Calculated properties

At the MS1 level, chromium silicon tritelluride (#148) (+2.4% [1-100] uniaxial strain, lateral dimensions fixed) shows a magnetic moment per atom of 0.6 μB/atom. Experimentally, unstrained CrSiTe3 (layered van der Waals honeycomb, R-3) has a saturation moment per atom of 0.6 μB (single crystal, 2 K, isothermal magnetization).
According to LDA, TiVS4 (#10) has a magnetic moment per atom of 0.1 μB/atom.